Simulation summary

CCl2F2 (CFC-12) (Fdd2, No. 43) by the RPA on formation and cohesion (on r2SCAN's orbitals) -> RPA cohesive energy 3.21 eV per atom, RPA-calculated E_form -1.04 eV per atom
BaCd2P2 (P-3m1, No. 164) by r2SCAN+rVV10 -> G 36 GPa, Young modulus 89 GPa
Fe3B2 (P4/mbm, No. 127), compare: mixture by LDA against the same mixture relaxed again -> LDA energy relative to the mixture of competing phases 73 meV atom⁻¹
Zr3TiO8 (Fmm2) by r2SCAN meta-GGA -> net magnetization 0.00 μ_B/atom
Nb2OsB2 (P4/mnc, No. 128) by r2SCAN meta-GGA -> mean atomic volume 11.9 Å3/atom
Tm2Ni2Cd3 (Cmmm, No. 65) by r2SCAN meta-GGA -> E_form -0.38 eV per atom
Sc2TiN3 (I4/mmm), (001) surface by r2SCAN meta-GGA -> workfunction 2.02 eV
BaNi12B6 (R-3m, No. 166) by r2SCAN meta-GGA -> mean atomic volume 10.4 Å3/atom; vs experiment: volume = 10.65 Å³/atom (diffraction)
olivine-type sodium fluoroberyllate by r2SCAN+rVV10 -> G 23 GPa, Young modulus 59 GPa
TiSn2O6 (P42/mnm, No. 136) by r2SCAN meta-GGA -> density 6.10 g cm⁻³, E_compound − E_competing phases 33 meV atom⁻¹, cohesive energy 5.46 eV per atom
Bi2In2Te5 (Cm) by HSEsol -> density 7.21 g cm⁻³, E_compound − E_competing phases 67 meV atom⁻¹
Zn2GeSiP4 (110) surface (I-4, No. 82) by r2SCAN+rVV10 -> surface energy 1.09 J m⁻²
Y3Ni3Ga8 (100) surface (Cm, No. 8), non-spin-polarized by r2SCAN meta-GGA -> surface energy 1.26 J m⁻²
ZnNi4O6 (Cmcm) by r2SCAN meta-GGA -> E_form -1.16 eV per atom
EuTi2Bi2O (P4/mmm, No. 123) by r2SCAN meta-GGA -> G 25.4 GPa, Young modulus 68 GPa
γ-pentaniobium trisilicide (0001) surface by r2SCAN meta-GGA -> workfunction 3.61 eV